{"formula": "ZrSnBa2O6", "sg": "P4/mmm", "xc": "HSE06@PBE", "theoretical band-gap energy [eV]": 3.97, "experiment": "BaZr0.5Sn0.5O3 (alloy, Pm-3m): band gap = 4.2 eV (UV-vis diffuse reflectance at room temperature)"}
{"formula": "CoB", "sg": "Pnma", "xc": "DFT-LDA", "remark": "doubtful", "electronic density of states near the Fermi level (within about 0.2 eV) [states/eV per atom]": 0.193}
{"formula": "In3SbP2", "sg": "I-4m2", "case": "-0.5% biaxial strain in the (110) plane", "xc": "PET-OMat-S (machine-learned potential)", "cell volume per atom [Å³/atom]": 29.4}
{"formula": "PtNi2", "sg": "I4/mmm", "xc": "EAM (force field)", "remark": "without LO-TO splitting", "highest-frequency Γ mode without LO–TO splitting [1/cm]": 275}
{"formula": "hcp Sc", "xc": "DFT (PBE)", "electronic density of states near the Fermi level (within about 0.2 eV) [states/eV per atom]": 2.005, "average Fermi velocity [10⁵ m/s]": 2.318, "orientationally averaged unscreened plasma frequency [eV]": 3.771, "intraband plasma frequency ω_p (E ∥ ab) [eV]": 3.089, "free-carrier plasma energy in the c direction [eV]": 4.856, "direction-averaged ρλ [10⁻¹⁶ Ω m²]": 9.033}
{"formula": "Mo2SeTe3", "sg": "P3m1", "case": "(0001)-plane biaxial strain: +0.5%", "xc": "DFT-LDA", "theoretical band-gap energy [eV]": 0.55}
{"formula": "Mn4Pd3Pt2Fe3", "sg": "P2/m", "xc": "PET-OMat-S (machine-learned potential)", "remark": "not the ground state", "wavenumber of the lowest-lying optical phonon at the Brillouin zone centre (negative if imaginary) [1/cm]": 65.42}
{"formula": "Cd2STe", "sg": "P-4m2", "case": "+1% biaxial strain in the (110) plane", "xc": "PET-OMat-S (machine-learned potential)", "cell volume per atom [Å³/atom]": 31.2}
{"formula": "zinc-blende CdTe", "xc": "LAK", "cell volume per atom [Å³/atom]": 37.5, "experiment": "volume = 34.01 Å³/atom (diffraction)"}
{"formula": "PbTaS2", "sg": "P63/mmc", "xc": "r2SCAN meta-GGA", "cell volume per atom [Å³/atom]": 22.0}
{"formula": "CSi9", "sg": "I-4m2", "xc": "GFN1-xTB (tight binding)", "single-crystal elastic constant C44 [GPa]": 64.57}
{"formula": "HfZrO4", "sg": "P-4m2", "case": "at 9 GPa", "xc": "r2SCAN meta-GGA", "cell volume per atom [Å³/atom]": 10.7}
{"formula": "FeCo", "sg": "Cmmm", "case": "-1% [001] uniaxial strain", "xc": "DFT (PBEsol)", "lattice parameter a [angstrom]": 2.800, "unit-cell parameter b [angstrom]": 3.972, "lattice parameter c [angstrom]": 3.899, "volumetric mass density [g/cc]": 8.790, "average nearest-neighbour interatomic distance [angstrom]": 2.400, "minimum first-shell coordination distance d_min of Fe [angstrom]": 2.400, "experiment": "unstrained FeCo (wairauite, Pm-3m): density = 8.2 g/cm³"}
{"formula": "Cs2Ni3P2Cl2", "sg": "Fmm2", "case": "at 2 GPa", "xc": "DFT (PBE)", "theoretical minimum direct band gap [eV]": 1.407}
{"formula": "GeBiSbTe4", "case": "sheet, +1% biaxial strain in its plane", "xc": "PBE0@PBE", "remark": "doubtful", "electron affinity [eV]": 3.95}
{"formula": "TaTi2LaO8", "sg": "I-4m2", "xc": "SevenNet-l3i5 (machine-learned potential)", "remark": "without LO-TO splitting", "highest-frequency Γ mode without LO–TO splitting [1/cm]": 845}
{"formula": "bcc W", "case": "(110)-plane biaxial strain: +0.75%", "xc": "PET-MAD-S 1.6 (machine-learned potential)", "cell volume per atom [Å³/atom]": 16.1, "experiment": "unstrained W (Im-3m): volume = 15.85 Å³/atom (298 K, diffraction)"}
{"formula": "MoTaS2Se2", "sg": "P-6m2", "xc": "r2SCAN+D3(BJ)", "electronic density of states near the Fermi level (within about 0.2 eV) [states/eV per atom]": 0.415}
{"formula": "γ-GaSe", "sg": "R3m", "xc": "GW (G0W0@PBE)", "theoretical minimum direct band gap [eV]": 1.752, "experiment": "band gap = 2.01 eV (295 K, photoluminescence peak)"}
{"formula": "Cu5Ag2Mn3", "sg": "P4/mmm", "case": "(001)-plane biaxial strain: +1.6%", "xc": "DFT (PBEsol)", "lattice parameter a [angstrom]": 2.859, "lattice parameter c [angstrom]": 16.11, "volumetric mass density [g/cc]": 8.806, "average nearest-neighbour interatomic distance [angstrom]": 2.567, "minimum first-shell coordination distance d_min of Mn [angstrom]": 2.521, "longest center-to-vertex distance in the Mn coordination polyhedron [angstrom]": 3.068}
{"formula": "Sc3C2Cl", "sg": "P-3m1", "xc": "GW (G0W0@PBE)", "theoretical minimum direct band gap [eV]": 0.946}
{"formula": "CsAsTe2", "sg": "P4/mbm", "xc": "DFT-LDA", "remark": "doubtful: it includes the strain energy of another functional's geometry", "heat of formation [eV atom⁻¹]": -0.24}
{"formula": "GaSc2YN4", "sg": "I4/mmm", "xc": "r2SCAN meta-GGA", "lattice parameter a [angstrom]": 4.633, "lattice parameter c [angstrom]": 8.850, "volumetric mass density [g/cc]": 5.326, "average nearest-neighbour interatomic distance [angstrom]": 2.175}
{"formula": "hcp Au", "case": "ε_biax = +1.6% in the (11-20) plane, all other strains zero", "xc": "PET-OMat-S (machine-learned potential)", "E_strained − E_unstrained [meV atom⁻¹]": 7.343, "average in-plane stress (tensile positive) [GPa]": 3.933}
{"formula": "Ga2AlP2Sb", "sg": "P3m1", "case": "on the lattice of Ga2AlP2As", "xc": "DFT-LDA", "electronic density of states near the Fermi level (within about 0.2 eV) [states/eV per atom]": 0.058}
{"formula": "theta-Al2O3", "sg": "C2/m", "case": "(001)-plane biaxial strain: +3%", "xc": "HSE06@PBE", "theoretical band-gap energy [eV]": 6.08, "experiment": "unstrained Al2O3 (θ, C2/m): band gap = 7.4 eV"}
{"formula": "Zn4MgS3Se2", "sg": "R3m", "xc": "DFT (PBEsol)", "cell volume per atom [Å³/atom]": 21.1}
{"formula": "NbTi7C4", "sg": "R3m", "xc": "DFT (PBEsol)", "theoretical band-gap energy [eV]": 0.00}
{"formula": "In3Mg", "sg": "P4/mmm", "case": "optimized from a Cmmm geometry", "xc": "SevenNet-l3i5 (machine-learned potential)", "single-crystal elastic constant C11 [GPa]": 38.36, "single-crystal elastic constant C12 [GPa]": 32.96, "single-crystal elastic constant C13 [GPa]": 31.42, "single-crystal elastic constant C33 [GPa]": 38.34, "single-crystal elastic constant C44 [GPa]": -0.60, "structural energy difference relative to the P4/mmm form [meV atom⁻¹]": 0.00}
{"formula": "Ca2SnPBr3", "sg": "P4/mmm", "case": "-0.75% uniaxial strain along [100]", "xc": "r2SCAN meta-GGA", "lattice parameter c [angstrom]": 5.873, "volumetric mass density [g/cc]": 3.787, "average nearest-neighbour interatomic distance [angstrom]": 2.938, "minimum first-shell coordination distance d_min of Br [angstrom]": 2.936, "longest center-to-vertex distance in the Br coordination polyhedron [angstrom]": 2.973, "strain averaged over the two transverse directions [%]": 0.089}
{"formula": "GeTiO3", "case": "2D sheet", "xc": "DFT-LDA", "harmonic average of the effective mass of holes over crystal directions [mₑ]": 1.117}
{"formula": "GeSi7", "sg": "P-43m", "xc": "GW (G0W0@PBEsol)", "theoretical minimum direct band gap [eV]": 0.879}